First-principles data

formula & space group & case & observed & theory & remark & result \\
\hline
AuAlTe & C2/m & - & - & r²SCAN+SOC & The undoped crystal's own electrons and holes change the coefficient by 10 μV/K or more up to 10²⁰ per cm³ at 300 K, up to 10²⁰ at 600 K and up to 10²⁰ at 900 K, and the second set's often at heavier doping and lower temperature too. Those values, of which some even have their sign reversed, hang on the overlap, and on giving electrons and holes the same relaxation time. r2SCAN can close a real gap. HSE06 gives these bands no gap & intrinsic conductivity normalised by the relaxation time τ at 300 K 48 ×10¹⁸ per Ω m s; intrinsic conductivity normalised by the relaxation time τ at 600 K 52 ×10¹⁸ per Ω m s; intrinsic conductivity normalised by the relaxation time τ at 900 K 57 ×10¹⁸ per Ω m s \\
cubic Sr$_{2}$AuAs & Fm$\bar{3}$m & - & - & HSE06+SOC & - & intrinsic conductivity normalised by the relaxation time τ at 600 K 0.019 ×10¹⁸ per Ω m s; intrinsic conductivity normalised by the relaxation time τ at 900 K 0.36 ×10¹⁸ per Ω m s \\
orthorhombic Ca$_{2}$CuAlO$_{5}$ & Ima2 & - & - & r²SCAN & may be too low, without LO-TO splitting & upper limit of the phonon spectrum 794 cm⁻¹ \\
tetragonal Ag$_{2}$CdSiSe$_{4}$ & I$\bar{4}$2m & - & - & r²SCAN+rVV10 & without LO-TO splitting & ω$_{max}$(Γ) 412 cm⁻¹ \\
Mo5B2P & I4/mcm & - & - & r²SCAN & - & (1/ρ)(dρ/dT) at 300 K 0.37 % per K; electrical resistivity at 77 K 7.1 μΩ·cm; 8 nm wire resistivity at 300 K along the best of three axes 57 μΩ·cm; current-weighted MFP at 300 K 2.1 nm; transport relaxation time τ$_{tr}$ (Drude model, 300 K) 4.0 fs; electronic part of the thermal conductivity at 300 K derived from the electrical resistivity via the W–F law 15 W/(m K) \\
monoclinic Nb$_{2}$Se & C2/m & - & volume = 18.51 Å³/atom (diffraction) & r²SCAN & - & volume per atom 18.8 Å^3/atom \\
Ge2OF5 & C2/m & electrons & - & HSE06+SOC & - & S (300 K, doping 1e+18 cm⁻³) -419 uV/K; S (300 K, doping 1e+19 cm⁻³) -227 uV/K; S (300 K, doping 1e+20 cm⁻³) -77 uV/K \\
triclinic Tm$_{2}$Cu(SO$_{4}$)$_{2}$(TeO$_{3}$)$_{2}$ & P$\bar{1}$ & - & - & r²SCAN & - & root-mean-square displacement of Tm along one axis at 0 K 0.032 angstrom; root-mean-square displacement of Cu along one axis at 0 K 0.041 angstrom; root-mean-square displacement of Te along one axis at 0 K 0.033 angstrom; root-mean-square displacement of S along one axis at 0 K 0.041 angstrom; root-mean-square displacement of O along one axis at 0 K 0.060 angstrom \\
TlSe-type In$_{0.5}$Ga$_{0.5}$Te & I4/mcm & - & - & HSE06+SOC & - & intrinsic conductivity normalised by the relaxation time τ at 300 K 1.0 ×10¹⁸ per Ω m s; intrinsic conductivity normalised by the relaxation time τ at 600 K 3.4 ×10¹⁸ per Ω m s; intrinsic conductivity normalised by the relaxation time τ at 900 K 6.5 ×10¹⁸ per Ω m s \\
cubic ordered Ga$_{0.25}$Al$_{0.75}$As & P$\bar{4}$3m & electrons & - & HSE06+SOC & - & S (900 K, doping 1e+18 cm⁻³) -560 uV/K; S (900 K, doping 1e+19 cm⁻³) -371 uV/K; S (900 K, doping 1e+20 cm⁻³) -218 uV/K; S (900 K, doping 1e+21 cm⁻³) -96 uV/K \\
trigonal MnS$_{2}$O$_{6}$F$_{2}$ & P$\bar{3}$ & - & - & r²SCAN+U+rVV10 & - & upper limit of the phonon spectrum 1347 cm⁻¹; highest LO phonon frequency at Γ 1347 cm⁻¹; average phonon frequency 489 cm⁻¹; Debye temperature from the first moment of the phonon density of states 938 K; largest gap in the vibrational density of states (VDOS) 229 cm⁻¹; zero-point energy 90.9 meV per atom \\
Ba5(BO3)3(CN) & C2221 & - & - & r²SCAN & signs depend on the cell's orientation & piezoelectric constant e$_{14}$ 0.07 C/m²; piezoelectric constant e$_{25}$ 0.30 C/m²; piezoelectric constant e$_{36}$ -0.09 C/m² \\